First-principles data

2H-TaS2, (0001) in-plane biaxial strain of +1.5%
functional: rev-vdW-DF2
mean atomic volume: 19.4 Å3/atom
experiment: unstrained TaS2 (P63/mmc): volume 19.18 Å³/atom (diffraction)

trigonal V2ZrS5Te in P3m1
functional: r²SCAN+D3(BJ)
near-Fermi-level density of states (DOS, window half-width ≈ 0.2 eV): 0.228 states/eV per atom
spin polarization P close to the Fermi level: 41.84 %
largest on-site spin moment: 1.198 μB